Computed values

Experiment gives MgTe (P63mc) a volume of 33.00 Å³/atom (diffraction). Within r2SCAN+rVV10, at 300 K with vibrations, zinc-blende magnesium telluride is found to have a r2SCAN volume at 300 K including vibrational effects of 33.62 Å^3/atom.